r2SCAN+rVV10 run on hexagonal TaMoS4 (space group P-6m2, no. 187) finished: density of states within about 0.2 eV of the Fermi energy = 0.375 states/eV per atom
r2SCAN+D4 run on orthorhombic AgCuAs2Se2 (space group Pmn2_1, no. 31) finished: formation enthalpy = -0.1 eV per atom
PET-OMAD-S (machine-learned potential) run on cubic Cd3SnS4 (space group Pm-3m, no. 221) finished: minimum optical phonon frequency ω_min at the Γ point (imaginary modes negative) = 52.11 cm^-1
PBEsol run on LaGaO3 (space group C2/m) finished: volume = 15 Å³ per atom; vs observed: LaGaO3 (Pnma): volume 11.74 Å³/atom (diffraction)
PBEsol run on AlPSe2Te2, sheet finished: mean NN distance = 2.557 Å, thickness t measured between outermost atomic centres = 3.411 Å, lattice parameter a = 3.420 Å, length of lattice vector b = 6.508 Å, mean bond length between the P site and its 6 nearest neighbours = 2.607 Å
PBE+D3 run on BiSbTe3, sheet, +1.5% biaxial strain in its plane finished: IP = 5.3 eV
r2SCAN+rVV10 run on trigonal WSTe (space group P-3m1, no. 164) finished: theoretical direct band gap = 1.666 eV
PBEsol run on TaS2, nanosheet finished: density of states within about 0.2 eV of the Fermi energy = 0.731 states/eV per atom, in-plane ⟨Y2D⟩ = 107.8 N/m